Simulation summary

| Formula | Symmetry | System | Theory | Result | expt. |
|---|---|---|---|---|---|
| Mg3Zn2CdS3Se3 | P31m | - | GLLB-SC | calculated smallest direct gap 3.186 eV | - |
| PbZnSeTe | P3m1 | - | HSE06@PBE | calculated smallest direct gap 1.891 eV | - |
| Mg₂CaSn₂S₅ | I4/mmm | - | SevenNet-0 (machine-learned potential) | formation energy -1.09 eV/atom | - |
| Pr₂ZnO₄ | I4/mmm | - | CHGNet 0.3.0 (machine-learned potential) | bulk modulus 121 GPa | - |
| ZnGePAs | R3m | pressure: 2 GPa | PBE+D3(BJ) | calculated band gap 0.00 eV | - |
| GeSb₂Se₂Te₂ | I-4m2 | - | PET-OMat-S (machine-learned potential) | volume 29.9 Å³/atom | - |
| Mn₂PAs | Pmn2₁ | (001) in-plane biaxial strain of -3% | DFT (PBEsol) | spin polarisation near the Fermi level -44.09 %; largest spin moment on one atom 1.400 μB; mean in-plane stress, positive in tension -10.37 GPa | - |
| Fe₇Co₆Ni | P2/m | (001) in-plane biaxial strain of -1% | DFT (PBE) | density of states within about 0.4 eV of the Fermi level 0.811 states/eV per atom; spin polarisation near the Fermi level -62.30 %; largest spin moment on one atom 2.809 μB; energy relative to the unstrained cell 1.952 meV/atom; mean in-plane stress, positive in tension -2.468 GPa | - |
| Na₃AgH₄O₄ | Cm | uniaxially strained by -0.75% along [010] | HSE06@PBE | calculated smallest direct gap 3.000 eV | - |
| Cr₂AgTe₄ | Fd-3m | (001) in-plane biaxial strain of +1% | PET-OMat-S (machine-learned potential) | volume 27.4 Å³/atom | unstrained Cr2AgTe4 (Fd-3m): volume = 26.25 Å³/atom (diffraction) |
| AlBAs2 | P3m1 | - | rev-vdW-DF2 | density 4.448 g/cm³; mean distance to the nearest neighbour 2.274 Å; lattice constant a 3.540 Å; lattice constant c 12.91 Å; mean distance from the As site to its first shell of neighbours 2.283 Å | - |
| cubic HfO2 | Fm-3m | - | PBE+D3(BJ) | energy relative to the P21/c structure 74.32 meV/atom | - |